Task: estimate the DFT-PBEsol result for ZrRu$_2$Si (zirconium ruthenium silicide) [#225] (uniaxial strain ∥ [001]: -3%).
Answer: V/N 14.3 Å^3/atom

Q: What does MACE-MPA-0 (machine-learned potential) give for LaNiAl intermetallic [#12]?
A: The V/N is 21.1 Å^3/atom.

Q: What does PET-OMAD-S (machine-learned potential) give for Ga$_6$PAs$_4$Sb [#25]?
A: The V/N is 23.1 Å^3/atom.

Task: estimate the vdW-DF3-opt2 result for SnP$_3$ (tin phosphide) [#25].
Answer: V/N 19.5 Å^3/atom
Experimentally, SnP3 (R-3m) has a volume of 20.65 Å³/atom (diffraction).

Q: What does DFT-r2SCAN give for ordered Sc$_{0.25}$In$_{0.5}$Ga$_{0.25}$N [#156]?
A: The V/N is 14.2 Å^3/atom.

Q: What does PET-OMat-S (machine-learned potential) give for Mo$_2$Zr$_2$CN$_3$ [#65]?
A: The V/N is 11.4 Å^3/atom.

Q: What does MS-B86bl give for NbWTiC$_3$ (niobium tungsten titanium carbide) [#38]?
A: The V/N is 11.0 Å^3/atom.

Task: estimate the OFR2 result for MgHg2Te3 [Imm2] (at 2 GPa).
Answer: V/N 32.6 Å^3/atom

Task: estimate the EAM (force field) result for W$_3$Fe$_5$ intermetallic [#123] (at 1.5 gigapascals).
Answer: V/N 12.9 Å^3/atom

Q: What does DFT (LDA) give for Nb$_3$As (niobium arsenide) [#223]?
A: The V/N is 16.4 Å^3/atom.
In the lab, Nb3As (P42/n) shows a volume of 17.22 Å³/atom (diffraction).

Q: What does DFT-PBEsol give for TiNb$_2$RuN$_4$ (titanium niobium ruthenium nitride) [#25]?
A: The V/N is 10.6 Å^3/atom.

Task: estimate the SCAN+rVV10 result for PtKO$_6$I [#149] (+1.5% (11$\bar{2}$0) biaxial strain).
Answer: V/N 15.5 Å^3/atom

Task: estimate the DFT-HSE06 result for Sr$_4$Y$_3$Sc$_5$O$_{16}$ (strontium yttrium scandium oxide) [#6].
Answer: V/N 13.2 Å^3/atom

Q: What does HSE06+D3(BJ) give for TiTe2S [P21/m]?
A: The V/N is 21.4 Å^3/atom.

Q: What does HSE12+SOC give for alpha-PbO2 [Pbcn] (+1% uniaxial strain along [100])?
A: The V/N is 13.3 Å^3/atom.
In experiments on unstrained PbO2 (Pbcn), the volume is 13.49 Å³/atom (diffraction).

Q: What does DFT-PBEsol give for BaAu2GaGe [I-4m2] (-2.25% biaxial strain in the (110) plane)?
A: The V/N is 22.2 Å^3/atom.